DFT results

## BAlN2 [P-4m2], O substituting for N, under -1% of biaxial strain in the (001) plane (on the ordered crystal's own axes), 25% O
PBEsol results
cell length c: 4.218 angstrom
mean dopant–neighbour distance over the 4 closest atoms: 1.894 angstrom
per-atom volume change ΔV/V0: 1.191 %

## Mg5Zn2O7 [C2/m], (100) surface, 9.4 Å film
PBE results
valence band maximum below the vacuum level: 4.60 eV

## Ag, (0001) film, about 14 Å thick
PBE results
DOS near EF (about ±0.2 eV): 0.304 states/eV per atom

## Ge-I
r2SCAN results
cell volume per atom: 22.8 Å³/atom
observed: volume 22.63 Å³/atom (diffraction)

## MnSb₄, thin (110)-oriented layer, around 8 angstroms thick, outermost antimony swapped out for phosphorus
PBE results
DOS near EF (about ±0.2 eV): 0.488 states/eV per atom
spin polarisation near the Fermi level: 9.81 %
maximum local spin moment: 3.418 μB

## AlB₃P₄ [P4̄3m]
vdW-DF-C09 results
cell volume per atom: 14.1 Å³/atom

## (112̄0)-oriented ZrWC₂ surface [P6̄m2], film thickness 6.1 Å
PBE results
work function Φ: 3.46 eV

## (101̄0)-oriented GeTe surface [P6₃/mmc], film thickness 14.7 Å
PBEsol results
⟨dNN⟩: 2.849 angstrom
z_max − z_min of the slab's atomic positions: 12.92 angstrom
shortest interatomic distance d_min: 2.813 angstrom

## TiSiGe [P2/c], (001) surface, 6.0 Å film
PBE results
remark: doubtful: it includes the strain energy of another functional's geometry
surface energy γ: 1.62 J/m^2

## BiSbSeTe₂ [C2/m]
PBEsol+D3(BJ) results
cell volume per atom: 30.0 Å³/atom

## HfNi4As2 [P42/mnm]
PBE results
DOS near EF (about ±0.4 eV): 0.721 states/eV per atom

## SrPbPI [R3m], two-dimensional structure, 2 monolayers
LDA results
remark: doubtful
work function Φ: 6.20 eV

## HfZrW₄ [F4̄3m], neutral hafnium vacancy (V_Hf), 24-site supercell, all Δμ = 0 relative to the elemental phases
PET-OMat-S (machine-learned potential) results
E_f: 5.36 eV

## Hf2GeSiO8 [I-4], neutral Hf vacancy (site 1 of 2), 24-atom cell
PBE results
average nearest-neighbor outward relaxation at the defect site: 0.202 angstrom
largest displacement magnitude among host-lattice atoms: 0.458 angstrom

## (0001)-oriented beta-Si₃N₄ surface [P6₃/m], film thickness 7.3 Å
PBEsol results
calculated minimum vertical band gap: 1.758 eV
observed: bulk Si3N4 (γ, spinel, Fd-3m): band gap 5.05 eV

## Hf₆NiSb₂ [P6̄2m]
r2SCAN results
DOS near EF (about ±0.4 eV): 0.557 states/eV per atom

## C14 ScRu₂, neutral ruthenium vacancy (V_Ru) (site 2 of 2), 36-atom simulation cell
PBE results
DOS near EF (about ±0.4 eV): 1.064 states/eV per atom

## Sc₂AlN₃ [P4/nmm], zinc at the aluminum position (Zn_Al), site fraction 1/8
PBE results
remark: doubtful
total spin magnetic moment of the cell: 0.492 μB
maximum local spin moment: 0.080 μB

## Zr3Al, (111) film, about 8 Å thick, with Mg for the outermost Al
PBE results
⟨dNN⟩: 2.999 angstrom
thickness excluding van der Waals radii: 5.520 angstrom
dNN between a substituted site and the rest of the film: 3.119 angstrom

## tausonite (SrTiO₃), neutral strontium vacancy (V_Sr), 40-atom simulation cell
optB88-vdW results
remark: doubtful
total spin magnetic moment of the cell: 0.102 μB
maximum local spin moment: 0.005 μB

## (112̄0)-oriented In₃GaN₃As surface [P3m1], film thickness 7.1 Å
r2SCAN+rVV10 results
remark: doubtful: it includes the strain energy of another functional's geometry
surface energy γ: 0.72 J/m^2

## Ti3HfCN3 [R3m], (11-20) surface, 6.2 Å film
r2SCAN results
remark: doubtful: it includes the strain energy of another functional's geometry
surface energy γ: 3.09 J/m^2

## Sr₂AgO₄ [I4/mmm]
SevenNet-l3i5 (machine-learned potential) results
E_f: -1.56 eV atom⁻¹

## SrGaAl, thin (112̄0)-oriented layer, around 11 angstroms thick, outermost aluminum swapped out for tin
PBE results
DOS near EF (about ±0.2 eV): 0.630 states/eV per atom